First-principles data

| formula | space group | system | experimental value | functional | remark | highest phonon wavenumber at q = 0 (without LO–TO splitting) [cm^-1] |
|---|---|---|---|---|---|---|
| GdSnN | No. 129 | at 2 GPa | - | MACE-MPA-0 (machine-learned potential) | without LO-TO splitting | 502 |
| Sr<sub>2</sub>Bi<sub>2</sub>O<sub>7</sub> | No. 74 | -2.4% uniaxial strain along [001], other dimensions held | - | CHGNet 0.3.0 (machine-learned potential) | without LO-TO splitting | 602 |
| zinc-blende AlAs | - | - | highest zone-centre phonon 363 cm⁻¹ (zinc blende, Raman) | r²SCAN | without LO-TO splitting | 359 |
| In<sub>6</sub>NP<sub>5</sub> | No. 25 | - | - | r²SCAN | without LO-TO splitting | 499 |
| Nb<sub>3</sub>FeRh<sub>2</sub> | No. 123 | - | - | r²SCAN | doubtful; without LO-TO splitting | 243 |
| cubic perovskite SrFeO3 | Pm-3m | +3% biaxial strain in the (110) plane | unstrained SrFeO3 (cubic perovskite, Pm-3m): highest zone-centre phonon 559 cm⁻¹ (300 K, far-infrared ellipsometry) | SOGGA | without LO-TO splitting | 531 |
| Li2Nb2Se3Te | P3m1 | - | - | MACE-MPA-0 (machine-learned potential) | without LO-TO splitting | 319 |
| YNbO<sub>4</sub> | No. 216 | - | YNbO4 (M fergusonite (monoclinic), C2/c): highest zone-centre phonon 832 cm⁻¹ (Raman-active modes only, Raman spectroscopy) | SevenNet-0+D3(BJ) (machine-learned potential) | without LO-TO splitting | 935 |
| In<sub>2</sub>GaAlSb<sub>4</sub> | No. 6 | - | - | PET-OMat-S (machine-learned potential) | without LO-TO splitting | 289 |
| BaGeP2Se8 | C2/m | - | - | PBEsol | without LO-TO splitting | 391 |
| ScZrCoZn | P4mm | +3% shear strain between [001] and [100] | - | r²SCAN | without LO-TO splitting | 247 |
| Li<sub>2</sub>YO<sub>6</sub>I | No. 148 | at 16 GPa | - | r²SCAN | without LO-TO splitting | 830 |
| CN | No. 58 | -4.5% biaxial strain in the (010) plane | unstrained CN (Pbca): highest zone-centre phonon 2340 cm⁻¹ (20 K, Raman spectroscopy) | r²SCAN | without LO-TO splitting | 1492 |
| double perovskite NaLa<sub>2</sub>TaO<sub>6</sub> | - | +3% uniaxial strain along [100], other dimensions held | - | r²SCAN | without LO-TO splitting | 724 |
| BaSrSi | No. 216 | - | - | r²SCAN | without LO-TO splitting | 173 |
| HfSe<sub>2</sub>I<sub>2</sub> | No. 12 | - | - | r²SCAN+D3(BJ) | without LO-TO splitting | 317 |
| V<sub>4</sub>Co<sub>4</sub>SiGe<sub>3</sub> | No. 215 | at 16 GPa | - | HSE06 | without LO-TO splitting | 441 |
| CaAgGaAl<sub>2</sub> | No. 107 | - | - | PET-OMat-S (machine-learned potential) | without LO-TO splitting | 266 |
| ordered TcAs<sub>1.5</sub>P<sub>2.5</sub> | No. 1 | on the lattice of Mn2As3P5 | - | PBEsol | without LO-TO splitting | 539 |
| Zn<sub>2</sub>Sc<sub>6</sub>O | No. 225 | - | - | HSEsol | without LO-TO splitting | 450 |
| 2H-YCuO<sub>2</sub> | No. 194 | - | - | r²SCAN | without LO-TO splitting | 737 |
| ZrCoZn | No. 63 | - | - | PBEsol | without LO-TO splitting | 261 |
| LaCuO<sub>2</sub> | No. 194 | - | LaCuO2 (3-layer polytype, R-3m): highest zone-centre phonon 652 cm⁻¹ (powder, Raman) | r²SCAN+D3(BJ)-ATM | without LO-TO splitting | 715 |
| GaVO<sub>4</sub> | No. 88 | - | - | HSE06 | doubtful: it relaxed to a cell whose proportions differ from the given one's by over 8%; without LO-TO splitting | 894 |
| In<sub>4</sub>PAs<sub>2</sub>Sb | No. 115 | - | - | HSE06 | without LO-TO splitting | 299 |
| CaAl<sub>2</sub>O<sub>4</sub> | No. 11 | +1.6% biaxial strain in the (001) plane, other dimensions held | - | SevenNet-0 (machine-learned potential) | without LO-TO splitting | 655 |
| WTaCu<sub>2</sub> | No. 187 | - | - | PET-OMAD-S (machine-learned potential) | without LO-TO splitting | 221 |
| InGa<sub>3</sub>Te<sub>2</sub>S<sub>2</sub> | No. 156 | at 6 GPa | - | rVV10 | without LO-TO splitting | 314 |
| K4CdBi2 | R-3m | - | - | PET-OMAD-S (machine-learned potential) | without LO-TO splitting | 195 |
| Zn<sub>5</sub>S<sub>2</sub>SeTe<sub>2</sub> | No. 8 | - | - | SevenNet-0 (machine-learned potential) | without LO-TO splitting | 254 |
| TiW<sub>3</sub>CN<sub>3</sub> | No. 38 | - | - | MACE-MPA-0 (machine-learned potential) | without LO-TO splitting | 593 |
| Ti<sub>3</sub>C<sub>2</sub>N | No. 164 | - | - | HSE06 | without LO-TO splitting | 729 |